First-principles data

With r2SCAN meta-GGA, we obtain for the (101) surface of tetragonal BaNi2As2 (I4/mmm) (11.6 Å film) a work function of 4.21 eV. Calculations on Sc₃Cu₂AuSi₃ (Amm2, #38) with GGA-PBEsol yield a volume of 15.6 Å³/atom. With EAM (force field), we obtain for Co₃NiCu₂ (C2/m, #12) a shear modulus (Hill average) of 66.79 GPa, a Young's modulus (Hill average) of 176.1 GPa, a Poisson's ratio (Hill average) of 0.318, a longitudinal speed of sound in a polycrystal of 5.311 km/s, a transverse speed of sound in a polycrystal of 2.742 km/s and an elastic Debye temperature of 407.4 K. Calculations on the (101̄1) surface of hexagonal GeSb₂Te₄ (R3̄m, #166) (11.2 Å film) with GGA-PBE yield a mean distance to the nearest neighbour of 2.880 Å, a distance between the film's outermost nuclei of 11.56 Å and a shortest distance between two atoms of 2.719 Å. With GGA-PBE, we obtain for a neutral O vacancy in MgCr2O4 (I41/amd) (28-atom cell) a net spin moment of the cell of 0.000 μB and a largest spin moment on one atom of 3.243 μB. Calculations on the (0001) surface of hexagonal Na3P (P63/mmc) (17.5 Å film) with PET-MAD-S 1.6 (machine-learned potential) yield a surface energy of 0.38 J/m2. Calculations on a neutral S vacancy (site 1 of 2) in Ge6S2SeTe3 (P1) (24-atom cell, from the pure elements) with GGA-PBEsol yield a formation energy of 2.25 eV. Calculations on the (001) surface of Pt₂GeSi (P2₁/c, #14) (7.3 Å film) with DFT-LDA yield a computed band gap of 0.00 eV. When ZrO2 (phase not stated) is measured, the formation enthalpy is -1095 kJ/mol (298 K). Calculations on t-ZrO₂ with r2SCAN+D3(BJ) yield a formation energy of -3.76 eV/atom. With MACE-MPA-0 (machine-learned potential), we obtain for the (010) surface of Ba₃Al₂Si₂ (Immm, #71) (12.5 Å film) a surface energy of 0.63 J/m2. With GGA-PBE, we obtain for Ge₃C (P3m1, #156) a density of states within about 0.2 eV of the Fermi level of 0.193 states/eV per atom and a mean Fermi velocity of 4.706 10⁵ m/s. In the lab, NiTiO3 (R-3) shows a saturation moment per atom of 0.446 μB (in a saturating field, 1.5 K, pulsed-field magnetisation). With HSE06 hybrid DFT, we obtain for ilmenite NiTiO3 (R-3) (remark: not the ground state) a magnetic moment of 0.40 μB/atom. Calculations on Ge₅Si (Imm2, #44) with GGA-PBE yield a volume of 23.3 Å³/atom. Calculations on PbSiGe₂ (R3m, #160) with SCAN yield a density of states within about 0.4 eV of the Fermi level of 0.142 states/eV per atom. With PW91, we obtain for the (10-10) surface of delafossite PdCoO2 (R-3m) (5.8 Å film) a density of states within about 0.2 eV of the Fermi level of 0.756 states/eV per atom. Calculations on the (101̄0) surface of ScGaN₂ (R3̄m, #166) (5.4 Å film) with GGA-PBEsol yield an ionization potential of 3.56 eV. With PBE+D3, we obtain for the neutral V_Li defect in LiHg (R3̄m, #166) (32-atom cell) a density of states within about 0.4 eV of the Fermi level of 0.329 states/eV per atom. Calculations on As substituting for S in a sheet of TiSSe (8.33% As) with GGA-PBE (remark: doubtful: the average over energy may be far from the value at the Fermi level itself, and can even change the other way) yield a density of states within about 0.4 eV of the Fermi level of 0.232 states/eV per atom. With GGA-PBEsol, we obtain for a slab cut parallel to the (010) plane of HfWO₄ (about 10 Å thick ({110} on the underlying tetragonal axes), with S for the outermost O) a work function of 4.23 eV. With GGA-PBEsol, we obtain for the (112̄0) surface of KMgNiO₆I (P312, #149) (10.4 Å film) (remark: doubtful) a largest spin moment on one atom of 0.706 μB. Calculations on the Zr_Sr defect in SrAl₄ (I4/mmm, #139) (1 in 5) with GGA-PBEsol yield a density of states within about 0.4 eV of the Fermi level of 0.439 states/eV per atom. With RPBE, we obtain for the (110) surface of MgWO₄ (I4₁/amd, #141) (9.5 Å film) an ionization potential of 7.12 eV. With DFT-LDA, we obtain for a neutral W-on-Nb antisite in Nb2W3 (I4/mmm) (25-atom cell) a density of states within about 0.4 eV of the Fermi level of 0.521 states/eV per atom. With GGA-PBEsol, we obtain for the (111) surface of diamond cubic Si (12.6 Å film, hydrogen-capped) an ionization potential of 4.74 eV. With GGA-PBEsol, we obtain for the (001) surface of pyrite-type CdS₂ (15.7 Å film) an ionization potential of 4.94 eV. With GGA-PBEsol, we obtain for the (001) surface of rock-salt InN (Fm3̄m, #225) (11.6 Å film) a mean distance to the nearest neighbour of 2.305 Å, a distance between the film's outermost nuclei of 9.259 Å and a shortest distance between two atoms of 2.298 Å. With GGA-PBEsol, we obtain for the (11-20) surface of InBSb2 (P3m1) (4.0 Å film) an ionization potential of 4.95 eV. Calculations on a sheet of 2H-SnS2 (P-3m1) (1 layer) with DFT-LDA yield an electron effective mass of 0.37 m_e. Calculations on the (110) surface of TiWTe8 (P422) (9.1 Å film) with HSEsol (remark: doubtful: the step to a band edge, which was taken from another method's bands, may not hold here) yield an electron affinity of 3.99 eV. Calculations on the neutral Ga_Al defect (site 3 of 3) in Ga₅Al₃As₈ (P3m1, #156) (48-atom cell, from the pure elements) with GGA-PBE (remark: doubtful) yield a formation energy of 0.30 eV. Calculations on the Pd_Li defect in LiVO₂ (P4/mmm, #123) (1 in 8) with GGA-PBEsol (remark: doubtful) yield a substitution energy of 6.71 eV. With HSE06 hybrid DFT, we obtain for a two-dimensional crystal of SnTe₅ a computed band gap of 0.00 eV.